{"compound": "In2AlN3", "space_group": "P3m1", "method": "PBE", "volume [Å³/atom]": 14.5}
{"compound": "CSi7", "space_group": "Amm2", "method": "PBEsol", "volume [Å³/atom]": 17.3}
{"compound": "Al4Te2SeS", "space_group": "P3m1", "method": "PBE+D3(BJ)", "volume [Å³/atom]": 26.6}
{"compound": "SnO (stannous oxide)", "space_group": "Pmn2_1", "method": "LDA", "remark": "doubtful: it relaxed to a cell whose proportions differ from the given one's by over 8%", "volume [Å³/atom]": 16.9, "observed": "SnO (P4/nmm): volume 17.46 Å³/atom (diffraction)"}
{"compound": "HgZn2Sn", "space_group": "F-43m", "system": "at 2 GPa", "method": "PBE", "volume [Å³/atom]": 20.1}
{"compound": "Ba2ZrTiO6", "space_group": "P4/mmm", "system": "+2% (100) biaxial strain", "method": "rigid-ion Morse (force field)", "volume [Å³/atom]": 14.1}
{"compound": "B20 cobalt monosilicide", "space_group": "P2_13", "system": "+1% (001) biaxial strain", "method": "PBE", "volume [Å³/atom]": 11.0}
{"compound": "PtAgCuIn", "space_group": "Pmmm", "method": "SevenNet-l3i5 (machine-learned potential)", "volume [Å³/atom]": 16.6}
{"compound": "Pt3PdGeSi3", "space_group": "Pm", "system": "+3% (010) biaxial strain", "method": "PBE", "volume [Å³/atom]": 16.0}
{"compound": "W3Ag", "space_group": "P2/m", "method": "PBE", "volume [Å³/atom]": 16.5}
{"compound": "K4NaCl5", "space_group": "I4/mmm", "system": "at p = 4 GPa", "method": "SevenNet-0 (machine-learned potential)", "volume [Å³/atom]": 26.4}
{"compound": "RuNi2Sn", "space_group": "Fm-3m", "method": "SevenNet-l3i5 (machine-learned potential)", "volume [Å³/atom]": 13.8}
{"compound": "V2InC", "space_group": "P6_3/mmc", "method": "MACE-MPA-0 (machine-learned potential)", "volume [Å³/atom]": 13.5}
{"compound": "ZrS2 (zirconium(IV) sulfide)", "space_group": "P-3m1", "method": "vdW-DF-cx", "volume [Å³/atom]": 21.9}
{"compound": "PbMg2SeTe2", "space_group": "Imm2", "system": "uniaxial strain ε = +1% along [010]", "method": "SCAN", "volume [Å³/atom]": 35.1}
{"compound": "LiTaO3 (lithium tantalate)", "space_group": "Cmcm", "method": "PBE", "volume [Å³/atom]": 14.4, "observed": "LiTaO3 (R3c): volume 10.56 Å³/atom (diffraction)"}
{"compound": "CuAu-ordered InGaP2", "space_group": "P-4m2", "method": "PBE", "volume [Å³/atom]": 23.5}
{"compound": "TiMn2Ir5C2", "space_group": "P4/mbm", "method": "PBE", "volume [Å³/atom]": 13.2}
{"compound": "Li3P (lithium phosphide)", "space_group": "P6/mmm", "method": "PET-OMAD-S+D3(BJ) (machine-learned potential)", "volume [Å³/atom]": 18.3, "observed": "Li3P (P63/mmc): volume 14.63 Å³/atom (167 K, diffraction)"}
{"compound": "Zr3Nb2N5", "space_group": "R-3m", "method": "PBEsol", "volume [Å³/atom]": 11.2}
{"compound": "Nb3CN2", "space_group": "Amm2", "method": "PET-OMat-S (machine-learned potential)", "volume [Å³/atom]": 11.9}
{"compound": "RbMg2AsSe", "space_group": "I-4m2", "system": "-1% biaxial strain in the (001) plane", "method": "PBEsol+D3", "volume [Å³/atom]": 31.2}
{"compound": "WS3 (tungsten trisulphide)", "space_group": "Pm-3m", "method": "RPBE", "volume [Å³/atom]": 26.3}
{"compound": "Ba2FeI6", "space_group": "Fm-3m", "method": "LDA", "volume [Å³/atom]": 32.4}
{"compound": "IrNiSi2", "space_group": "Pmn2_1", "method": "LDA", "volume [Å³/atom]": 12.9}
{"compound": "Hg4SSeTe2", "space_group": "Pmm2", "method": "PBE", "volume [Å³/atom]": 26.1}
{"compound": "In4AlP2Sb3", "space_group": "R3m", "system": "+0.75% (0001) biaxial strain", "method": "PBEsol", "volume [Å³/atom]": 30.0}
{"compound": "Rb4Mn3ZnF12", "space_group": "Im-3m", "method": "PBE+U", "volume [Å³/atom]": 15.7}
{"compound": "PdNi2", "space_group": "Immm", "system": "uniaxial strain ε = +0.75% along [001]", "method": "MEAM (force field)", "volume [Å³/atom]": 12.4}
{"compound": "Ge3N4", "space_group": "I-43d", "system": "+1.2% uniaxial strain along [110]", "method": "MACE-MPA-0 (machine-learned potential)", "volume [Å³/atom]": 11.8}
{"compound": "Ga3PAs2", "space_group": "Cc", "method": "r2SCAN", "volume [Å³/atom]": 21.9}
{"compound": "SiCO4", "space_group": "Cmmm", "method": "MACE-MPA-0+D3(BJ) (machine-learned potential)", "volume [Å³/atom]": 8.3}